First-principles data

DFT (PBE) run on AgAsSe2 in R-3m, at 1 GPa finished: volume = 21.5 Å³/atom [experiment: AgAsSe2 (R-3m) at ambient pressure: volume 22.54 Å³/atom (diffraction)]
HSE06@PBE run on Mg2Zn2S3Se in P3m1 finished: calculated band gap = 2.90 eV